At the HSE level, RbAgTiF<sub>6</sub> (P312) shows a lowest Γ-point phonon frequency excluding acoustic modes (imaginary reported as negative) of 24.50 1/cm. In experiments on PdTe2 (trigonal layered CdI2-type, P-3m1), the bulk modulus is 59 GPa (powder, 300 K, high-pressure XRD). According to r²SCAN, palladium ditelluride (Pa-3) has an incompressibility of 77 GPa.